Compound; Space group; System; Theory; Remark; Result; observed
Hf2AgIn; P4/mmm; -; rSCAN; -; "DOS near E_F (about ±0.2 eV) 0.722 states/eV per atom; ⟨v_F⟩ 4.088 10⁵ m/s"; -
VZrCN; R3m; -; DFT (r2SCAN); -; enthalpy of formation -1.12 eV/atom; -
AlB3N2As2; Cmm2; -; DFT (LDA); -; atomic volume 10.4 Å³/atom; -
V4Pt; C2/m; -; DFT (LDA); doubtful: it includes the strain energy of another functional's geometry; enthalpy of formation -0.27 eV/atom; -
Ag2Ga2Te3S; C2; -; B1WC; doubtful: it includes the strain energy of another functional's geometry; E_mix (ref. AgGaS2 and AgGaTe2, both I-42d) 20.87 meV/atom; -
MnInAl; Pmmm; -; DFT-PBEsol; -; "cell parameter a 4.420 Å; cell parameter along the b axis 4.420 Å; c lattice constant 5.513 Å; density ρ 6.066 g/cm³; average distance from each atom to its closest neighbor 2.603 Å"; -
Nb4C3; C2/m; -; rVV10; doubtful: it includes the strain energy of another functional's geometry; enthalpy of formation -0.51 eV/atom; -
chalcopyrite copper indium sulfide; -; -; PET-MAD-S 1.6 (machine-learned potential); -; atomic volume 21.2 Å³/atom; volume 21.22 Å³/atom (diffraction)
Lu2In2Se5S; Cm; -; r²SCAN+D3(BJ); -; bulk modulus 36 GPa; -
Rb5AuI4; I4/mmm; +1% equibiaxial strain in (001); optPBE-vdW; -; atomic volume 50.6 Å³/atom; -
FeTaTeSe2; Pm; -; MS-B86bl; "not the ground state; doubtful: it includes the strain energy of another functional's geometry"; enthalpy of formation -0.43 eV/atom; -
InB2P2Sb; P3m1; -; DFT (r2SCAN); -; "density ρ 4.841 g/cm³; average distance from each atom to its closest neighbor 2.170 Å; cell parameter a 3.691 Å; c lattice constant 9.307 Å; In-site bond length averaged over the 4 nearest neighbours 2.461 Å"; -
ScGaAlN3; P3m1; +0.75% equibiaxial strain in (0001); hybrid DFT (HSE06); -; calculated band gap 2.54 eV; -
CuGeSbTe; R3m; shear strain of +1.2% between the [0001] and [11-20] directions; PET-OMAD-S (machine-learned potential); -; "elastic strain energy 0.245 meV/atom; shear stress τ 0.232 GPa"; -
strontium titanate (SrTiO3); P21/m; -; DFT (r2SCAN); -; "shortest bond length from Ti to its first coordination sphere 1.753 Å; first-shell Ti bond distance (max.) 2.012 Å"; -
Ir2BiSbP2; P21; -; DFT-PBEsol; -; bulk modulus 156 GPa; -
Bi2Se5; C2/m; -; DFT (LDA); -; wavenumber of the lowest-lying optical phonon at the Brillouin zone centre (negative if imaginary) -42.35 cm^-1; -
CaGe2Ir2; I4/mmm; -; DFT (LDA); -; DOS near E_F (about ±0.2 eV) 0.653 states/eV per atom; -
L12 FePt3; Pm-3m; -; SevenNet-l3i5 (machine-learned potential); not the ground state; atomic volume 14.8 Å³/atom; volume 14.42 Å³/atom (diffraction)
WCu; P4/mmm; -; hybrid DFT (HSE06); -; calculated band gap 0.00 eV; -
calcium oxide (CaO); -; +1.6% equibiaxial strain in (111); rigid-ion Morse (force field); -; atomic volume 13.8 Å³/atom; unstrained CaO (Fm-3m): volume 13.92 Å³/atom (300 K, diffraction)
lutetium titanate (Lu2Ti2O7); C2/m; -; hybrid DFT (HSE06); -; calculated band gap 5.61 eV; -
Ru2CoAl4; R-3m; uniaxial [11-20] strain of +2%; BLYP; -; calculated band gap 0.00 eV; -
Pt2CoAl3; P4/mmm; -0.75% uniaxial strain along [110]; HISS; -; calculated band gap 0.00 eV; -
strontium peroxide (SrO2); Cmcm; -; DFT-PBEsol; -; static dielectric constant 7.0; -
MnPdPt2O6; Cmmm; -; DFT-PBEsol; not the ground state; calculated band gap 0.00 eV; -
Ta2PtPd; Cmmm; +1.5% equibiaxial strain in (001); DFT-PBEsol; doubtful; elastic strain energy 11.11 meV/atom; -
CuCrO2; Cmcm; at 4.5 GPa; TASK; -; largest on-site spin moment 2.977 μB; CuCrO2 (R-3m): ordered moment 2.8 μB (for Cr, give or take 0.2, the largest moment of an elliptical helix, at 5 K, by neutron diffraction, on a single crystal)
Ba2AlTaO6; Fm-3m; at 4 GPa; DSH; -; calculated band gap 6.42 eV; -
Ta3Mn; Cmmm; -; DFT (LDA); -; "DOS near E_F (about ±0.2 eV) 0.913 states/eV per atom; ⟨v_F⟩ 4.201 10⁵ m/s"; -
NOClF4; I4cm; at p = 4.5 GPa; r²SCAN+D3(BJ); -; atomic volume 12.2 Å³/atom; -
lithium niobate-type zinc metagermanate; -; shear strain of +1.8% between the [1-100] and [11-20] directions; r²SCAN+D3(BJ); -; "ε_∞ (isotropic average) 4.294; mean long-wavelength refractive index 2.072"; -